Simulation summary

* zinc blende copper monochloride: PET-OMat-S (machine-learned potential) bulk modulus B_0 52 GPa; vs experimental value: bulk modulus 39.8 GPa (from measured elastic constants)
* Rh-Co-Ni-Al compound RhCo3Ni4Al8 [P4/mmm]: PET-OMat-S (machine-learned potential) (remark: without LO-TO splitting) highest Γ-point phonon frequency 373 cm⁻¹
* ZnCl2 [Pnnm]: GGA-PBEsol formation enthalpy -1.1 eV atom⁻¹; vs experimental value: ZnCl2 (phase not stated): formation enthalpy -415.05 kJ/mol (298.15 K)
* β-elemental tin [I41/amd]: GGA-PBE unit-cell parameter a 5.930 angstrom, lattice constant c 3.228 angstrom, D_calc 6.947 g/cm^3, average distance from each atom to its closest neighbor 3.073 angstrom, minimum distance from Sn to any other atom 3.073 angstrom; vs experimental value: a = 5.83 Å (β), density 7.29 g/cm³ (β (white, body-centred tetragonal))
* CsIF2 [R-3m]: GGA-PBE calculated bandgap energy 2.5 eV
* VPtS2Se2, 2D form, in the unit cell of SnPtS2Se2: GGA-PBEsol total magnetic moment per atom 0.2 μB per atom
* cubic ruthenium tetraoxide, at 1 GPa: r²SCAN+D3(BJ) average electron effective mass 2.12 m_0
* La-Ni-Zn compound LaNiZn [P-62m]: GGA-PBE DOS within ~0.2 eV of E_F 0.724 states/eV per atom
* magnesium yttrium germanide (MgY2Ge2) [P4/mbm]: PET-OMat-S (machine-learned potential) formation enthalpy -0.8 eV atom⁻¹
* C15b Laves phase MgCu4Sn: r²SCAN unit-cell parameter a 6.992 angstrom, D_calc 7.719 g/cm^3, average distance from each atom to its closest neighbor 2.608 angstrom, minimum first-shell distance around Sn 2.900 angstrom, longest Sn bond length in the first coordination shell 3.028 angstrom; vs experimental value: a = 7.044 Å (cubic, ordered Cu2Mg (C15) type, X-ray diffraction)
* CSi3 [P3m1]: GFN1-xTB (tight binding) volume 16 Å3/atom
* CdZnS2 [P-4m2]: GGA-PBEsol energy relative to the P3m1 phase -16.18 meV/atom
* ordered GaTe0.5Se0.5 [P-6m2], P-6m2-type order, 35% pairs of dissimilar atoms: PET-OMAD-S+D3(BJ) (machine-learned potential) arithmetic mean of the Voigt and Reuss shear moduli 22.27 GPa, VRH Young's modulus 55.62 GPa, maximum zone-centre vibrational frequency of the computational cell 298.1 cm⁻¹, relative energy vs. the P3m1 ordering with 40% heteroatomic pairs -0.373 meV/atom
* Cd3ZnTe2Se2 [Cmm2], +0.75% [010] uniaxial strain: Stillinger-Weber (force field) strain energy 0.341 meV/atom, uniaxial stress (tension positive) 0.493 GPa
* zinc blende Si0.5Ge0.5 [F-43m], at 4 GPa: PBEsol+D3(BJ) volume 20 Å3/atom
* ordered In0.5Al0.5N [P3m1], uniaxial [0001] strain of -4.5%, laterally clamped: GGA-PBEsol lowest Γ-point phonon frequency excluding acoustic modes (imaginary reported as negative) 142.5 cm⁻¹